DFT-PBEsol gives the Fe2CoPd (110) surface (No. 123) (3.8 Å thick layer) a density of states within about 0.2 eV of the Fermi level of 0.922 states/eV per atom and a largest spin moment on one atom of 2.886 μB.

rev-vdW-DF2 predicts that an ultrathin sheet of GeSb2SeTe3 (No. 160) (1 ML) has a formation energy of -0.09 eV/atom.

DFT-PBEsol predicts that WGeSi (No. 107) has a density of states within about 0.4 eV of the Fermi level of 0.196 states/eV per atom, a shear modulus (Hill average) of 167.4 GPa, a Young's modulus (Hill average) of 397.8 GPa, an elastic constant C11 of 385.5 GPa, an elastic constant C12 of 137.1 GPa and an elastic constant C13 of 103.0 GPa.

DFT-r2SCAN predicts that ordered Mg0.4Cd0.2Hg0.4S0.4Te0.6 (No. 8) (remark: doubtful: it includes the strain energy of another functional's geometry) has a formation energy of -0.67 eV/atom.

MACE-MPA-0 (machine-learned potential) gives Ba2ZrSnO6 (Fm-3m) an elastic Debye temperature of 483.3 K.

DFT-PBE predicts that the Pb3Sn2SeTe4 (100) surface (No. 107) (4.5 Å thick layer) has an ionization potential of 4.62 eV.

PET-MAD-S 1.6 (machine-learned potential) predicts that CuAu-ordered Al0.5In0.5As (No. 115) has a shear modulus (Hill average) of 31.08 GPa, a Young's modulus (Hill average) of 80.01 GPa, an energy of mixing from InAs and AlAs in the F-43m structure of 14.49 meV/atom, a Poisson's ratio (Hill average) of 0.287, a longitudinal speed of sound in a polycrystal of 4.683 km/s and a transverse speed of sound in a polycrystal of 2.559 km/s.

DFT (LDA) gives an ultrathin sheet of CdCl2 (No. 166) (1 ML) an electron affinity of 4.27 eV.

DFT-PBE predicts that the (100) surface of Y2Si3N4O3 (P-421m) (11.4 Å film) has a calculated smallest direct gap of 1.696 eV.

DFT-r2SCAN gives Ga3Al2InN6 (No. 157) an electron effective mass of 0.22 m_e.

DFT-PBEsol gives a neutral Mg vacancy in MgSiO3 (R3c) (40-atom cell, from the pure elements) a formation energy of 8.26 eV.

PBE+D3(BJ) gives Cs3As2I9 (No. 164) a calculated band gap of 1.30 eV.

DFT-PBEsol predicts that the (11-20) surface of ScGaAlN3 (P3m1) (8.1 Å film) has an ionization potential of 4.59 eV.

r2SCAN+D3(BJ) predicts that an ultrathin sheet of ordered In0.5Ga0.5Se (No. 164) (1 ML) has a calculated smallest direct gap of 2.106 eV.

DFT (LDA) predicts that the CaZrAl2Pb2 (100) surface (No. 107) (6.4 Å thick layer) has a work function of 3.93 eV.

DFT-PBEsol gives a Hf atom occupying a Ta lattice site (3-fold site) in Ta2Nb2C3 (No. 160) (on 1 of 8 sublattice sites) a lattice constant a of 3.118 Å, a lattice constant c of 30.61 Å, a mean distance from the doped site to its 3 nearest neighbours of 2.203 Å and a change in volume per atom of 0.790 %.

DFT-PBE predicts that the (100) surface of TaNbP2 (Imm2) (8.3 Å film) has a mean distance to the nearest neighbour of 2.478 Å, a distance between the film's outermost nuclei of 6.695 Å and a shortest distance between two atoms of 2.385 Å.

DFT-r2SCAN predicts that Nb5VAs2 (No. 115) has a formation energy of -0.41 eV/atom.

HSE06@PBE predicts that Pb3SnO4 (No. 25) has a calculated smallest direct gap of 2.881 eV.

DFT-PBE gives a Sb atom occupying a Te lattice site in MoReS3Te (No. 156) (on 1 of 4 sublattice sites) (remark: doubtful: it includes the strain energy of another functional's geometry) a substitution energy of -0.26 eV.

DFT-r2SCAN predicts that an ultrathin sheet of Bi2OSe2 has an ionization potential of 5.50 eV.

PET-OMat-S (machine-learned potential) predicts that an ultrathin sheet of ordered InTe0.5Se0.125S0.375 (remark: doubtful: the cell and its end members may not have kept one structure) has an energy of mixing from In2TeSe and In2TeS as such sheets of -0.358 meV/atom.

r2SCAN+rVV10 gives an ultrathin sheet of CdI2 (No. 166) (2 monolayers) an ionization potential of 6.59 eV.

DFT-r2SCAN predicts that the Cs2MoTlF6 (110) surface (No. 225) (10.1 Å thick layer) has a largest spin moment on one atom of 1.694 μB.

DFT (LDA) predicts that an ultrathin sheet of PbSnO2 (No. 25) (1 ML) (remark: doubtful) has an ionization potential of 4.84 eV.

DFT-PBE gives BaMg2Sb2 (No. 164) a volume of 33.1 Å³/atom. Experimentally, BaMg2Sb2 (P-3m1) has a volume of 31.92 Å³/atom (diffraction).

DFT-PBE gives YScGaAlN4 (No. 10) a mean distance from Sc to its 6 nearest neighbours of 2.231 Å and a mean distance from Ga to its 6 nearest neighbours of 2.352 Å.

DFT-PBE gives the (110) surface of Ti2CN (P4/mmm) (8.6 Å film) a density of states within about 0.2 eV of the Fermi level of 0.255 states/eV per atom.

DFT-PBEsol gives the VAu4 (110) surface (No. 87) (9.0 Å thick layer) a magnetic moment of 0.46 μB/atom.

PBE0@PBE predicts that the ordered RbCl0.5Br0.5 (110) surface (No. 123) (5.8 Å thick layer) has a calculated smallest direct gap of 5.779 eV.

DFT-PBE predicts that the (101) face of white tin (Sn) (11.3 Å thick layer) has a mean distance to the nearest neighbour of 2.981 Å, a distance between the film's outermost nuclei of 8.489 Å and a shortest distance between two atoms of 2.972 Å.

DFT-r2SCAN gives the ordered Ga0.25Al0.75P0.25As0.75 (010) surface (No. 8) (6.0 Å thick layer) (remark: doubtful: it includes the strain energy of another functional's geometry) a surface energy of 0.91 J/m2.